DFT results

Hf2RhNiCu2Al2 (P-4m2) by DFT-PBEsol => bulk modulus K 167 GPa
Be3Zn3Se5Te (P3m1) by AM05 (remark: doubtful: it includes the strain energy of another functional's geometry) => ΔE_f -0.6 eV atom⁻¹
tetragonal Ag2CuZr (I4/mmm) by DFT-PBEsol => min. optical phonon freq. at Γ (imag. as negative) 119.6 1/cm
orthorhombic ordered MoSn1.5Ge0.5 (Fmm2), in the unit cell of Mo2Sn3Pb by BEEF-vdW => calculated E_g 0.0 eV
tetragonal AgPtCaGe2 (I-4m2) by DFT-r2SCAN => Debye temperature (elastic) 234.5 K
MoN2 (P6422) by DFT-r2SCAN (remark: doubtful: two programs disagree under PBEsol) => mean high-frequency relative permittivity 13.41, directionally averaged long-wavelength refractive index 3.662
tetragonal TaScBa2O6 (P4/mmm) by DFT-PBEsol => volume 14 A^3/atom
rhombohedral La2O3 (R-3c) by DFT-r2SCAN => bulk modulus K 107 GPa; vs experiment: La2O3 (P-3m1): bulk modulus 113 GPa (powder, high-pressure equation of state)